CsCl-type CoSi
functional: r²SCAN-L
density of states within about 0.2 eV of the Fermi level: 0.729 states/eV per atom
mean Fermi velocity: 2.387 10⁵ m/s
spin polarisation near the Fermi level: -67.12 %
largest spin moment on one atom: 0.770 μB

CePtSi [I4<sub>1</sub>md, #109]
functional: r²SCAN+rVV10
density of states within about 0.2 eV of the Fermi level: 1.549 states/eV per atom

D019 WIr3 [P63/mmc]
functional: LDA
density of states within about 0.2 eV of the Fermi level: 0.541 states/eV per atom

ScNi<sub>2</sub> [Fd-3m, #227]
functional: LAK
density of states within about 0.2 eV of the Fermi level: 0.691 states/eV per atom

Al<sub>4</sub>MnCu [P4/mmm, #123], in the Ti<sub>4</sub>MnCu lattice
functional: SCAN+rVV10
density of states within about 0.2 eV of the Fermi level: 0.470 states/eV per atom
spin polarisation near the Fermi level: -12.27 %
largest spin moment on one atom: 2.829 μB

CoPt3 [Pm-3m]
functional: PBEsol
density of states within about 0.2 eV of the Fermi level: 1.369 states/eV per atom
mean Fermi velocity: 3.365 10⁵ m/s
spin polarisation near the Fermi level: -39.89 %
largest spin moment on one atom: 1.903 μB
magnetocrystalline anisotropy (positive for an easy axis): 0.000 meV/atom
magnetocrystalline anisotropy per volume (positive for an easy axis): 0.000 MJ/m³
measured: ordered moment 1.64 μB (L1_2 ordered, for Co, bulk, chemically ordered, polarized neutron scattering); Co0.25Pt0.75 (alloy, disordered fcc, Fm-3m): magnetic anisotropy constant 0.25 MJ/m³ (perpendicular anisotropy energy, (111)-textured 200 Å-class film grown at 200 °C on Pt underlayer)

Mo<sub>4</sub>W<sub>5</sub> [C2/m, #12]
functional: PBEsol
density of states within about 0.2 eV of the Fermi level: 0.529 states/eV per atom

CoNi<sub>2</sub>Zn [P4/mmm, #123]
functional: r²SCAN+rVV10
remark: doubtful: it relaxed to a cell whose proportions differ from the given one's by over 8%
density of states within about 0.2 eV of the Fermi level: 0.749 states/eV per atom
mean Fermi velocity: 2.874 10⁵ m/s
spin polarisation near the Fermi level: -65.20 %
shear modulus (Hill average): 70.35 GPa
Young's modulus (Hill average): 187.9 GPa
elastic constant C11: 265.4 GPa

Zr3W2 [I4/mmm], +1.6% uniaxial strain along [001]
functional: HSE03
density of states within about 0.2 eV of the Fermi level: 1.035 states/eV per atom
energy relative to the unstrained cell: 1.187 meV/atom
uniaxial stress, positive in tension: 1.351 GPa

AuNiP [P4/nmm, #129], in the RhNiP lattice
functional: HSEsol
density of states within about 0.2 eV of the Fermi level: 0.407 states/eV per atom

TaPt<sub>2</sub>S<sub>2</sub>Se<sub>4</sub> [P3m1, #156]
functional: r²SCAN+rVV10
density of states within about 0.2 eV of the Fermi level: 0.260 states/eV per atom

Ni<sub>3</sub>Pt<sub>4</sub>Cu [P4/mmm, #123], uniaxial strain ε = +1% along [001]
functional: LDA
density of states within about 0.2 eV of the Fermi level: 1.508 states/eV per atom
spin polarisation near the Fermi level: -28.23 %
largest spin moment on one atom: 0.576 μB
magnetocrystalline anisotropy (positive for an easy axis): 0.232 meV/atom
magnetocrystalline anisotropy per volume (positive for an easy axis): 2.941 MJ/m³
orbital moment of the most magnetic element: 0.001 μB

Zr<sub>4</sub>RhCo<sub>3</sub> [P4/mmm, #123]
functional: rSCAN
density of states within about 0.2 eV of the Fermi level: 1.048 states/eV per atom

Ba<sub>4</sub>N<sub>4</sub>ClF [C2, #5]
functional: SCAN+rVV10
density of states within about 0.2 eV of the Fermi level: 0.417 states/eV per atom

Pt4SiGe3 [Pm], +1% biaxial strain in the (100) plane
functional: PBEsol
density of states within about 0.2 eV of the Fermi level: 0.255 states/eV per atom
energy relative to the unstrained cell: 2.185 meV/atom
mean in-plane stress, positive in tension: 2.106 GPa

Fe3Pt [P4/mmm]
functional: PBEsol
density of states within about 0.2 eV of the Fermi level: 0.932 states/eV per atom
spin polarisation near the Fermi level: -62.66 %
largest spin moment on one atom: 2.788 μB
orbital moment of the most magnetic element: 0.044 μB
measured: Fe3Pt (Pm-3m): ordered moment 2.7 μB (for Fe)

CoCu<sub>2</sub>Ti<sub>4</sub> [R-3m, #166], in the CoCu<sub>2</sub>Al<sub>4</sub> lattice
functional: HISS
density of states within about 0.2 eV of the Fermi level: 0.513 states/eV per atom

D022 NbAl3 [I4/mmm], +1% biaxial strain in the (110) plane
functional: revTPSS
density of states within about 0.2 eV of the Fermi level: 0.165 states/eV per atom
mean Fermi velocity: 2.892 10⁵ m/s
energy relative to the unstrained cell: 3.212 meV/atom
mean in-plane stress, positive in tension: 3.321 GPa

Ti<sub>2</sub>SnSe<sub>6</sub> [P-31m, #162], P = 1 GPa
functional: rev-vdW-DF2
density of states within about 0.2 eV of the Fermi level: 0.397 states/eV per atom

CrS [P63/mmc], on the lattice of CrSe
functional: vdW-DF-cx
density of states within about 0.2 eV of the Fermi level: 0.474 states/eV per atom
spin polarisation near the Fermi level: 77.10 %
largest spin moment on one atom: 3.977 μB
measured: unstrained CrS (monoclinic, C2/c): ordered moment 3.4 μB (for Cr, neutron diffraction)

Ge3Se2S [Amm2], -1.6% biaxial strain in the (001) plane
functional: HSE06
density of states within about 0.2 eV of the Fermi level: 0.048 states/eV per atom

MAX-phase V<sub>2</sub>GaC, uniaxial strain ε = +1% along [1-100]
functional: MS-B86bl
density of states within about 0.2 eV of the Fermi level: 0.571 states/eV per atom

Cd<sub>4</sub>CuO<sub>5</sub> [I4/m, #87]
functional: SCAN+rVV10
density of states within about 0.2 eV of the Fermi level: 0.082 states/eV per atom
spin polarisation near the Fermi level: -87.33 %
largest spin moment on one atom: 0.685 μB

ordered Hf<sub>0.5</sub>Ti<sub>0.5</sub>MoN [Pm, #6], [001]–[010] shear strain: +4.5%
functional: PBEsol
density of states within about 0.2 eV of the Fermi level: 0.453 states/eV per atom
energy relative to the unstrained cell: 13.11 meV/atom
shear stress: 7.410 GPa

Ti3Sn [Cmcm]
functional: r²SCAN
density of states within about 0.2 eV of the Fermi level: 0.889 states/eV per atom

Au<sub>4</sub>CuAg<sub>4</sub> [I-42m, #121], in the Au<sub>4</sub>CuIn<sub>4</sub> lattice
functional: HSEsol
density of states within about 0.2 eV of the Fermi level: 0.225 states/eV per atom

ordered Hf<sub>1.5</sub>Ti<sub>0.5</sub>N [Amm2, #38]
functional: OFR2
density of states within about 0.2 eV of the Fermi level: 0.437 states/eV per atom

UPdGe [P-62m, #189]
functional: BEEF-vdW
density of states within about 0.2 eV of the Fermi level: 1.579 states/eV per atom
spin polarisation near the Fermi level: 71.76 %
largest spin moment on one atom: 2.445 μB

Ag<sub>4</sub>Hg<sub>5</sub>Al [P4/mmm, #123]
functional: LAK
density of states within about 0.2 eV of the Fermi level: 0.276 states/eV per atom

Sr<sub>2</sub>CrO<sub>3</sub>H [Immm, #71]
functional: rMS-RPBEl
remark: not the ground state
density of states within about 0.2 eV of the Fermi level: 0.143 states/eV per atom
spin polarisation near the Fermi level: 100 %
largest spin moment on one atom: 2.760 μB

VRh<sub>7</sub> [P-6m2, #187]
functional: optB86b-vdW
density of states within about 0.2 eV of the Fermi level: 1.191 states/eV per atom

Co<sub>2</sub>NiCu [P2<sub>1</sub>/m, #11], uniaxial strain ε = -3% along [100]
functional: PBEsol
density of states within about 0.2 eV of the Fermi level: 1.011 states/eV per atom
spin polarisation near the Fermi level: -66.33 %
largest spin moment on one atom: 1.640 μB
energy relative to the unstrained cell: 8.059 meV/atom
uniaxial stress, positive in tension: -8.073 GPa